DFT results

## VFe2Al [P4/mmm]
MGGAC results
calculated band gap: 0.0 eV

## C14H4Br10 [P-1]
r2SCAN+D3(BJ) results
volume: 17 Å³ per atom
experimental value: volume = 17.65 Å³/atom (273 K, diffraction)

## Ba2HfO4 [I4/mmm]
B3PW91 results
calculated smallest direct gap: 5.442 eV

## DyCuPb [P63mc]
PBEsol results
volume: 22 Å³ per atom

## Fe4CoPd2Ni [I4/mmm], +1.2% biaxial strain in the (001) plane
SevenNet-l3i5 (machine-learned potential) results
volume: 13 Å³ per atom

## RbYbSe2 [R-3m], -0.5% biaxial strain in the (0001) plane
HSE06 results
remark: 4f levels left out
calculated smallest direct gap: 3.568 eV
energy relative to the unstrained cell: 0.396 meV/atom
mean in-plane stress, positive in tension: -0.443 GPa

## Cu2CrI6 [R3]
rev-vdW-DF2+SOC results
net moment: 0.3 μB per atom

## rock-salt GaP
r2SCAN results
volume: 17 Å³ per atom
experimental value: GaP (F-43m): volume = 20.24 Å³/atom (diffraction)

## In3B2As4Sb [Cm]
evGW@r2SCAN results
calculated smallest direct gap: 0.529 eV

## MgCd2Hg2Se5 [R3m]
r2SCAN results
mean electron mass: 0.05 electron masses

## Cs6RbKCu4P4 [Cm]
HSE06 results
remark: doubtful: it includes the strain energy of another functional's geometry
energy of formation: -0.3 eV per atom

## Pb2Cd2SSe3 [P3m1]
GLLB-SC results
mean electron mass: 0.42 electron masses

## UIr2Ge2 [I4/mmm]
optB86b-vdW results
remark: not the ground state
net moment: 0.4 μB per atom

## LiTaF6 [P42/mcm]
SG4 results
hole mass (harmonic mean over directions): 3.824 m_e

## Mg2GeO4 [I4/mmm]
PBEsol results
hole mass (harmonic mean over directions): 1.245 m_e
median energy of the optical transitions: 10.15 eV

## Ta2MoSe4Te2 [P3m1], +3% biaxial strain in the (0001) plane
rVV10 results
density of states within about 0.2 eV of the Fermi level: 0.756 states/eV per atom
energy relative to the unstrained cell: 21.77 meV/atom
mean in-plane stress, positive in tension: 4.377 GPa

## Mo4GaC2P [P-6m2]
r2SCAN results
energy of formation: -0.2 eV per atom

## In2Ga3Al2P7 [R3m]
MACE-MPA-0 (machine-learned potential) results
remark: without LO-TO splitting
top optical phonon: 425 cm⁻¹

## CuSiP2 [Ima2]
r2SCAN results
volume: 18 Å³ per atom

## MgIn2 [I4/mmm], +1.5% uniaxial strain along [110]
MACE-MPA-0 (machine-learned potential) results
remark: without LO-TO splitting
top optical phonon: 172 cm⁻¹

## Pb5SnSe6 [P-3m1]
PBEsol results
volume: 28 Å³ per atom

## Lu2Sc3GaN6 [Pm]
HSE06 results
density: 7.488 g/cm³
mean distance to the nearest neighbour: 2.244 Å
lattice constant a: 5.607 Å
lattice constant b: 3.215 Å
lattice constant c: 7.857 Å
β of the conventional cell: 90.78 °

## C4H4FN3O [P21/c], at 4 GPa
rVV10 results
volume: 8 Å³ per atom
experimental value: C4H4FN3O (P21/c) at ambient pressure: volume = 9.46 Å³/atom (150 K, diffraction)

## Hg3Zn2S5 [I-4m2]
r2SCAN results
hole mass (harmonic mean over directions): 0.201 m_e
median energy of the optical transitions: 4.951 eV

## ZrHg2Sb [I-4m2], -0.8% biaxial strain in the (001) plane
r2SCAN results
lattice constant a: 4.273 Å
lattice constant c: 9.752 Å
density: 11.46 g/cm³
mean distance to the nearest neighbour: 3.021 Å
shortest distance from Sb to its first shell of neighbours: 3.021 Å
longest distance from Sb to its first shell of neighbours: 3.241 Å

## Mn2CuAl2Ga [I4/mmm]
PET-OMat-S (machine-learned potential) results
remark: without LO-TO splitting
top optical phonon: 350 cm⁻¹

## Li2CdSiS2Se2 [Fmm2]
HSE06 results
energy of formation: -1.0 eV per atom

## VSnPtS6 [P3m1]
revTPSS results
calculated band gap: 0.0 eV

## LiAsO2 [P4/nmm]
MGGAC results
calculated band gap: 1.6 eV

## Co3CuAl6 [P3m1]
MACE-MPA-0 (machine-learned potential) results
shear modulus (Hill average): 78.71 GPa
Young's modulus (Hill average): 197.5 GPa
elastic constant C11: 227.5 GPa
elastic constant C12: 84.11 GPa
elastic constant C13: 74.98 GPa
elastic constant C33: 288.1 GPa

## FeGeO3 [Cmcm]
PBEsol results
volume: 9 Å³ per atom
experimental value: FeGeO3 (C2/c): volume = 11.41 Å³/atom (diffraction)

## LiNi2 [Fd-3m]
PBEsol results
calculated band gap: 0.0 eV